Calculated properties

At the HSE06 level, Au2CdSiSe3Te [Cm] shows a lowest optical phonon frequency at Γ (imaginary shown as negative) of -29.18 cm^-1.
At the PBEsol level, trigonal NaFeO₆Cl [P312] shows a G_VRH of 38.97 GPa, a VRH Young's modulus of 99.23 GPa, a stiffness matrix element C11 of 250.8 GPa, a stiffness matrix element C12 of 105.7 GPa, a stiffness matrix element C13 of 19.75 GPa and a stiffness matrix element C33 of 59.17 GPa.
At the r2SCAN level, tetragonal BeCu₂SiS₄ [I-42m] shows a cell volume per atom of 16.6 Å³/atom.
According to WC, hexagonal Lu₂Ni₂Te [P-6m2] has a theoretical E_gap of 0.00 eV.
According to HSE06, orthorhombic NbV₃Ni₂ [Fmm2] has a ΔEf of 0.00 eV atom⁻¹.
According to HISS, tetragonal Ga₄CO₄ [I-4] has a theoretical E_gap of 4.36 eV.
According to B1WC, rhombohedral In₅As₂P₃ [R3m] has a theoretical E_gap of 0.78 eV. Experimentally, In5As2P3 (alloy, F-43m) has a band gap of 0.93 eV (film, 4 K, photoluminescence).
According to optB88-vdW, rhombohedral SrCdC₂N₄ [R-3m] (superlattice with a 2 + 2 repeat) has a theoretical E_gap of 2.56 eV.
According to r2SCAN, orthorhombic TaTiWSi₆ [Fmm2] has a theoretical E_gap of 0.00 eV.
At the r2SCAN level, LaPd4Zn [Cmmm] (-3% biaxial strain in the (100) plane) shows a cell volume per atom of 17.6 Å³/atom.
According to LDA, orthorhombic InAlN₂ [Pmm2] has a theoretical E_gap of 1.04 eV. Measurements on Al0.5In0.5N (alloy, wurtzite, P63mc) find an optical gap of 2.56 eV (film, sputtered on sapphire, degenerate n-type 10^20-10^21 cm-3, Burstein-Moss shifted).
At the PBEsol level, monoclinic TiNbMoN₃ [Cm] shows a density ρ of 7.743 g/cm^3, a mean NN distance of 2.137 Å, a unit-cell parameter a of 7.474 Å, a b-axis length of 2.875 Å, a cell parameter along the c axis of 5.696 Å and a lattice angle β of the conventional cell of 102.4 deg.
According to MACE-MPA-0 (machine-learned potential), monoclinic KAgZn₃O₄ [Cm] ((010)-plane biaxial strain: +2.4%) has a cell volume per atom of 14.7 Å³/atom.
According to r2SCAN, monoclinic BaSr₃Cu₄Sb₄ [C2/m] has an electronic DOS in a window of about ±0.4 eV centered on the Fermi energy of 0.162 states/eV per atom.
According to OFR2, InAl4Sb5 [Cm] has a cell volume per atom of 30.1 Å³/atom.
According to LDA, monoclinic SnGeTi₂O₆ [Pm] (remark: doubtful: it includes the strain energy of another functional's geometry) has a ΔEf of -2.54 eV atom⁻¹.
At the PBEsol level, trigonal Tl₂Te [P-3m1] (remark: without LO-TO splitting) shows a highest Γ-point phonon frequency of 75 cm^-1.
According to HSE06, tetragonal TiV₂Sb [P4₂/mmc] (remark: without LO-TO splitting) has a highest Γ-point phonon frequency of 326 cm^-1.
According to HSE06, tetragonal KMg₄PAs₂ [P4/mmm] has a theoretical minimum direct band gap of 2.013 eV.
According to PET-OMat-S (machine-learned potential), monoclinic K₂MgZnSTe₂ [Cm] has a ΔEf of -0.98 eV atom⁻¹.
According to PET-OMAD-S+D3(BJ) (machine-learned potential), hexagonal KBeSb [P6₃/mmc] (remark: without LO-TO splitting) has a highest Γ-point phonon frequency of 525 cm^-1.
At the r2SCAN level, InAl3P2SbAs [Amm2] (at 3 GPa) shows a unit-cell parameter a of 4.029 Å, a b-axis length of 8.145 Å, a cell parameter along the c axis of 11.44 Å, a density ρ of 4.021 g/cm^3, a mean NN distance of 2.437 Å and a shortest center-to-vertex distance in the In coordination polyhedron of 2.504 Å.
According to MS1, Sc2InAlN4 [R-3m] has a reciprocal of the direction-averaged inverse hole effective mass of 0.638 m₀.
At the HISS level, orthorhombic Zr₃Mn₃Co₃SiGe₂ [Imm2] shows a reciprocal of the direction-averaged inverse hole effective mass of 0.369 m₀ and a mixing energy relative to ZrMnCoGe and ZrMnCoSi in the F-43m structure of 0.156 meV atom⁻¹.
At the r2SCAN level, cubic MoGe [P2₁3] shows a lowest optical phonon frequency at Γ (imaginary shown as negative) of 93.61 cm^-1.
According to evGW0@r²SCAN, Zr2PtNiGe2 [R3m] has a theoretical minimum direct band gap of 1.575 eV.
According to HSE06, Cu2CdGeS2Se2 [Fmm2] has a theoretical E_gap of 1.25 eV.
According to r²SCAN+D3(BJ), triclinic TlHSe [P-1] (remark: doubtful) has a lowest optical phonon frequency at Γ (imaginary shown as negative) of 25.93 cm^-1.
According to BEEF-vdW, VPbO2 [R-3m] (-1% uniaxial strain along [11-20]) has an electronic DOS in a window of about ±0.2 eV centered on the Fermi energy of 0.897 states/eV per atom, a Fermi velocity averaged over the Fermi surface of 2.191 10⁵ m/s, a spin polarization around the Fermi energy of 91.12 %, a largest local spin magnetic moment μ_spin of 1.745 μ_B, a strain energy of -2.206 meV atom⁻¹ and a σ_uniaxial (tensile > 0) of 0.779 GPa.
According to r2SCAN, Co2Si3Ge [Pn-3m] (remark: doubtful) has an electronic DOS in a window of about ±0.4 eV centered on the Fermi energy of 0.317 states/eV per atom.
At the r2SCAN level, orthorhombic VNi₂ [Cmcm] shows a lowest optical phonon frequency at Γ (imaginary shown as negative) of 145.9 cm^-1.
According to r2SCAN, monoclinic AlInF₄ [C2/c] has a lowest optical phonon frequency at Γ (imaginary shown as negative) of -36.87 cm^-1.